Calculated properties

When AuRb₃I₄ (space group Cmmm) is calculated with PET-OMat-S (machine-learned potential) (remark: doubtful: it relaxed to a cell whose proportions differ from the given one's by over 8%), the G_H is 2.73 GPa, the E_VRH is 6.89 GPa, the VRH Poisson's ratio is 0.262, the v_L (polycrystal) is 1.534 km/s, the transverse sound velocity v_t of the polycrystalline aggregate is 0.872 km/s and the θ_D from elastic constants is 75.63 K.
We ran MACE-MPA-0 (machine-learned potential) on Li₂CaAs₂ (space group P-3m1) (remark: doubtful: the cell is unstable against strain in DFT) and found that its elastic stiffness coefficient c11 is 14.08 GPa, its elastic stiffness coefficient c12 is 40.33 GPa, its elastic stiffness coefficient c13 is 31.14 GPa, its elastic stiffness coefficient c33 is 77.04 GPa and its elastic stiffness coefficient c44 is 32.48 GPa.
We ran r²SCAN+D3(BJ) on Zr₃S₂Se₄ (space group R3) and found that its unit cell dimension a is 6.489 Å, its lattice parameter c is 18.25 Å, its density ρ is 4.893 g/cm3, its average nearest-neighbor distance ⟨d_NN⟩ is 2.617 Å, its minimum first-shell coordination distance d_min of Se is 2.687 Å and its distance from Se to its farthest first-shell neighbor is 2.696 Å.
We ran HSEsol on Ni₃Nb₂Mg (space group P4/mmm) (-0.8% (001) biaxial strain) and found that its mean atomic volume is 13.3 A^3/atom.
We ran MACE-MPA-0 (machine-learned potential) on Al₂InAs₃ (space group I-4m2) (remark: without LO-TO splitting) and found that its top zone-centre optical mode is 333 cm⁻¹.
We ran PBEsol+DMFT on Nb₂LuLaS₈ (space group I-4) and found that its maximum long-time d-shell magnetic moment in the paramagnetic phase is 0.055 μB and its maximum equal-time d-shell moment is 1.642 μB.
We ran hybrid DFT (HSE06) on GaNi₂ (space group I4/mcm) (at a pressure of 8 GPa) and found that its computed energy band gap is 0.00 eV.
When Mg2Hf2GeO8 (space group C2) is calculated with DFT (r2SCAN), the formation enthalpy is -2.93 eV atom⁻¹.
We ran r²SCAN+D3(BJ) on InGeO₃ (space group P-31m) and found that its conduction-band effective mass is 0.26 m0.
When CuZnYSi₂ (space group I-4m2) is calculated with DFT (PBEsol), the ab-plane ρ × λ is 20.30 10⁻¹⁶ Ω m², the (ρλ)_c is 15.85 10⁻¹⁶ Ω m², the VRH Poisson's ratio is 0.293, the v_L (polycrystal) is 5.684 km/s, the transverse sound velocity v_t of the polycrystalline aggregate is 3.074 km/s and the θ_D from elastic constants is 406.2 K.
When ZnCd₄SSe₄ (space group R3m) is calculated with DFT (r2SCAN), the mean atomic volume is 26.9 A^3/atom.
We ran hybrid DFT (HSE06) on Ga₂ScYN₄ (space group P4/mmm) (remark: without LO-TO splitting) and found that its top zone-centre optical mode is 647 cm⁻¹.
Experiment gives unstrained ZrS (P4/nmm) a volume of 19.88 Å³/atom (diffraction). When WC-type zirconium monosulfide (space group P-6m2) (-1% (10-10) biaxial strain) is calculated with DFT (r2SCAN), the mean atomic volume is 17.7 A^3/atom.
When Al₅In₂As₇ (space group R3m) is calculated with DFT (PBEsol), the computed energy band gap is 0.87 eV.
When titanium disulphide (space group P6₃mc) (+1.6% (0001) biaxial strain) is calculated with r²SCAN+D3(BJ) (remark: without LO-TO splitting), the top zone-centre optical mode is 387 cm⁻¹.
We ran DFT (PBEsol) on GaB2As3 (space group P3m1) (on the lattice of GaB2P3) and found that its density of states within about 0.2 eV of the Fermi energy is 0.137 states/eV per atom.
We ran vdW-DF-cx on KSrMgIn (space group F-43m) and found that its density of states within about 0.2 eV of the Fermi energy is 0.918 states/eV per atom and its mean carrier speed at the Fermi energy is 4.537 10⁵ m/s.
When LaScCu2 (space group Fm-3m) is calculated with DFT (LDA), the mean atomic volume is 19.7 A^3/atom.
We ran DFT (PBEsol) on Sn₂NiBaGe (space group I4mm) and found that its mean atomic volume is 23.0 A^3/atom.
We ran r²SCAN+D3(BJ) on tripotassium phosphide (space group P6/mmm) (remark: doubtful: it includes the strain energy of another functional's geometry) and found that its formation enthalpy is -0.29 eV atom⁻¹.
We ran DFT (LDA) on MgSnSe₂ (space group P6₃mc) (remark: doubtful: the differences between the cells may be largely numerical noise or rounding; without LO-TO splitting) and found that its top zone-centre optical mode is 323 cm⁻¹.
We ran hybrid DFT (HSE06) on Cd3GeN (space group Pm-3m) and found that its formation enthalpy is 0.59 eV atom⁻¹.
We ran hybrid DFT (HSE06) on Sr₂RbCsP₂ (space group P4mm) and found that its mean atomic volume is 38.3 A^3/atom.
When Al₇Ag₂ (space group P-31m) is calculated with DFT (PBEsol), the lowest ω_opt(Γ) (< 0 if imaginary) is 74.48 cm⁻¹, the phonon resistivity ρ_ph perpendicular to c at T = 300 K is 6.884 uOhm cm, the ρ_ph(300 K) along c is 7.963 uOhm cm, the electron-phonon coupling constant λ is 0.440 and the average distance an electron travels between collisions at 300 K is 12.25 nm.
When Zn₂Ca₃Ba (space group P4mm) is calculated with PET-OMat-S (machine-learned potential) (remark: without LO-TO splitting), the top zone-centre optical mode is 163 cm⁻¹.
We ran DFT (r2SCAN) on SnIn₂Rh₂ (space group P-3m1) (+3% (0001) biaxial strain, out-of-plane dimension fixed) (remark: without LO-TO splitting) and found that its top zone-centre optical mode is 182 cm⁻¹.
We ran BEEF-vdW on TaBSe (space group R-3m) and found that its computed energy band gap is 0.00 eV.
When Ca₂Sr₆N₄Se (space group R3m) is calculated with DFT (PBEsol), the mean atomic volume is 26.0 A^3/atom.
We ran SevenNet-l3i5 (machine-learned potential) on GaFe₂Zr₂ (space group C2/m) and found that its largest normal-mode wavenumber at the simulation cell's Brillouin-zone center is 297.8 cm⁻¹.
Experiment gives unstrained LaH2 (Fm-3m) a band gap of 0 eV (a metal, no gap). When fluorite-type lanthanum dihydride (space group Fm-3m) (+2% (110) biaxial strain) is calculated with hybrid DFT (HSE06), the computed energy band gap is 0.00 eV.
In experiments on SrZnO2 (Pnma), the band gap is 3.95 eV (nanostructure, optical absorption edge). When strontium zincate (space group Cmcm) is calculated with DFT (LDA), the computed minimum direct energy gap is 2.053 eV.
We ran DFT (LDA) on Rb2SbF5 (space group Cmcm) and found that its conduction-band effective mass is 1.04 m0.